When NaLiCO3 (P1) is measured, the volume is 10.78 Å³/atom (295 K, diffraction).
Q: What does HSE06+D3 give for hexagonal NaLiCO3 in P-6c2?
A: The average volume per atom is 10.7 A^3/atom.

When Bi2Se3 (R-3m) is measured, the volume is 28.38 Å³/atom (diffraction).
Task: estimate the r2SCAN meta-GGA result for Bi2Se3 in R-3c.
Answer: average volume per atom 31.5 A^3/atom

Q: What does r2SCAN meta-GGA give for trigonal LiSbTeO6 in P312?
A: The average volume per atom is 12.2 A^3/atom.

Task: estimate the r2SCAN meta-GGA result for hexagonal SrGaAl in P-6m2.
Answer: average volume per atom 26.8 A^3/atom

Experiment gives ZnCN2 (I-42d) a volume of 13.16 Å³/atom (293 K, diffraction).
Q: What does r2SCAN meta-GGA give for monoclinic ZnCN2 in C2/c?
A: The average volume per atom is 12.7 A^3/atom.

Experiment gives CaMg3SiN4 (I41/a) a volume of 12.18 Å³/atom (293 K, diffraction).
Q: What does r2SCAN meta-GGA give for CaMg3SiN4 in I41/a?
A: The average volume per atom is 12.1 A^3/atom.

Q: What does rev-vdW-DF2 give for Ga2HTe2Cl in Cm?
A: The average volume per atom is 27.5 A^3/atom.

Q: What does r2SCAN meta-GGA give for orthorhombic MgRhB4 in Cmmm?
A: The average volume per atom is 9.4 A^3/atom.

Q: What does r2SCAN meta-GGA give for TlBa2Ta3O10 in P4/mmm?
A: The average volume per atom is 15.3 A^3/atom.

Q: What does r2SCAN meta-GGA give for cubic In3Sn in Pm-3m?
A: The average volume per atom is 26.5 A^3/atom.

Q: What does r2SCAN+rVV10 give for tetragonal RbInH4 in I41/a?
A: The average volume per atom is 17.9 A^3/atom.

Task: estimate the r2SCAN+rVV10 result for rhombohedral KInO2 in R-3m.
Answer: average volume per atom 14.3 A^3/atom

Task: estimate the r2SCAN+rVV10 result for orthorhombic AsSI in Pna21.
Answer: average volume per atom 29.1 A^3/atom

Q: What does r2SCAN meta-GGA give for hexagonal LiLuGe in P-62m?
A: The average volume per atom is 19.0 A^3/atom.

Q: What does r2SCAN meta-GGA give for monoclinic Tm2Cd4Zn3 in C2/m?
A: The average volume per atom is 19.7 A^3/atom.

When LiBO2 (P21/c) is measured, the volume is 9.26 Å³/atom (diffraction).
Task: estimate the r2SCAN meta-GGA result for monoclinic LiBO2 in P21/c.
Answer: average volume per atom 9.2 A^3/atom

Task: estimate the r2SCAN+rVV10 result for Zr2SiSb3 in P4/nmm.
Answer: average volume per atom 22.3 A^3/atom

Measurements on KF (Fm-3m) find a volume of 19.11 Å³/atom (diffraction).
Task: estimate the r2SCAN meta-GGA result for CsCl-type KF.
Answer: average volume per atom 16.1 A^3/atom

Task: estimate the r2SCAN meta-GGA result for rhombohedral Li2SrNi2P2 in R-3m.
Answer: average volume per atom 15.7 A^3/atom

Q: What does r2SCAN+rVV10 give for RbKZnPb in P21/m?
A: The average volume per atom is 37.2 A^3/atom.

In the lab, Na2CO3 (C2/m) shows a volume of 11.39 Å³/atom (110 K, diffraction).
Task: estimate the r2SCAN meta-GGA result for monoclinic Na2CO3 in C2.
Answer: average volume per atom 11.3 A^3/atom

Q: What does r2SCAN meta-GGA give for cubic LiTi2Ga in Fm-3m?
A: The average volume per atom is 15.7 A^3/atom.

Task: estimate the r2SCAN meta-GGA result for Na2PtH6 in Fm-3m.
Answer: average volume per atom 10.7 A^3/atom

Q: What does r2SCAN meta-GGA give for orthorhombic Li2MgHfO4 in Imm2?
A: The average volume per atom is 9.8 A^3/atom.

Experiment gives PtF4 (Fdd2) a volume of 12.71 Å³/atom (293 K, diffraction).
Q: What does r2SCAN meta-GGA give for orthorhombic PtF4 in Fdd2?
A: The average volume per atom is 12.7 A^3/atom.

Task: estimate the r2SCAN+rVV10 result for tetragonal KLiBe2F6 in I-42d.
Answer: average volume per atom 12.4 A^3/atom

Task: estimate the DFT (PBE) result for tetragonal NbBi4 in P4/mcc.
Answer: average volume per atom 31.3 A^3/atom

Task: estimate the r2SCAN+rVV10 result for MgZr2CF4 in R-3m.
Answer: average volume per atom 12.0 A^3/atom

Task: estimate the r2SCAN meta-GGA result for rhombohedral YGaO3 in R3c.
Answer: average volume per atom 11.2 A^3/atom

Q: What does r2SCAN meta-GGA give for Y2BiIn3O9 in P63cm?
A: The average volume per atom is 14.3 A^3/atom.

Task: estimate the r2SCAN+rVV10 result for Li2Bi in Cmcm.
Answer: average volume per atom 21.3 A^3/atom

Q: What does r2SCAN meta-GGA give for cubic BaRhH3 in Pm-3m?
A: The average volume per atom is 11.9 A^3/atom.